With optB86b-vdW, we obtain for A15 GaCr3 [Pm-3n] a magnetic moment per atom of 0.00 μB per atom.
As measured, PbS (Fm-3m) has a highest zone-centre phonon of 65.04 cm⁻¹ (300 K, zone-centre TO phonon). Calculations on galena (PbS) with PET-OMAD, harmonic, on a structure that the potential relaxed and DFT didn't (remark: without LO-TO splitting) yield a top zone-centre optical mode of 71 cm⁻¹.